Computed values

## SrAg2S2 in P-3m1
PET-MAD-S 1.6 (machine-learned potential) results
formation energy: -1.08 eV per atom

## Y3AuAl3Si2 in P-62m
DFT-LDA results
N(E) within ~0.2 eV of E_F: 0.502 states/eV per atom

## ordered HgSn0.5Ge0.5AsP in C2
DFT (PBEsol) results
Hill-averaged shear modulus G_H: 29.15 GPa
Hill Young's modulus E_H: 75.85 GPa
highest zone-center phonon frequency of the computed cell: 331.0 cm-1
mixing energy relative to Hg2SnGeP4 and Hg2SnGeAs4 in the I-4 structure: 5.013 meV/atom
Voigt-Reuss-Hill Poisson ratio ν_VRH: 0.301
longitudinal wave speed c_L in a polycrystal: 3.918 km/s

## ordered Mg0.5Hg0.5Te in P3m1
DFT (PBEsol) results
remark: doubtful: the gap is so narrow that the bands may be inverted
electron band mass: 0.04 mₑ

## MgGeTe2 in R-3m
HSE06 hybrid DFT results
theoretical lowest direct bandgap: 1.754 eV

## Zr2N2Se in P63/mmc, at 12 GPa
DFT (PBEsol) results
theoretical band-gap energy: 0.29 eV

## RbNaMg2As2 in P4mm
DFT (PBEsol) results
remark: without LO-TO splitting
highest-frequency Γ mode without LO–TO splitting: 299 cm-1

## Mn2CoGe in F-43m, -3% biaxial strain in the (001) plane
PET-OMat-S (machine-learned potential) results
remark: without LO-TO splitting
highest-frequency Γ mode without LO–TO splitting: 273 cm-1

## GeBi2Te4 in R-3m, -1.5% [0001] uniaxial strain
r2SCAN+rVV10 results
remark: without LO-TO splitting
highest-frequency Γ mode without LO–TO splitting: 152 cm-1
experiment: unstrained GeBi2Te4 (R-3m): highest zone-centre phonon 159.8 cm⁻¹ (single crystal, 4 K, Raman scattering)

## CdZn5S4Se2 in P3m1, at the lattice parameters of MgZn5S4Se2
DFT (PBEsol) results
lowest optical-branch frequency at the BZ center (negative for an imaginary mode): 27.95 cm-1

## Mo2P3 in P-6m2
DFT (PBEsol) results
N(E) within ~0.2 eV of E_F: 0.236 states/eV per atom
ħω_p (directional average): 2.907 eV
intraband plasma frequency ω_p (E ∥ ab): 3.348 eV
product of resistivity and electron mean free path, averaged over directions: 27.36 10⁻¹⁶ Ω m²
product of resistivity and electron mean free path in the ab plane: 21.57 10⁻¹⁶ Ω m²

## InGa2PAs2 in I-4m2
r2SCAN meta-GGA results
cell length a: 4.046 angstrom
lattice parameter c: 17.35 angstrom
mass per unit volume: 5.089 g/cm3
average nearest-neighbor distance: 2.457 angstrom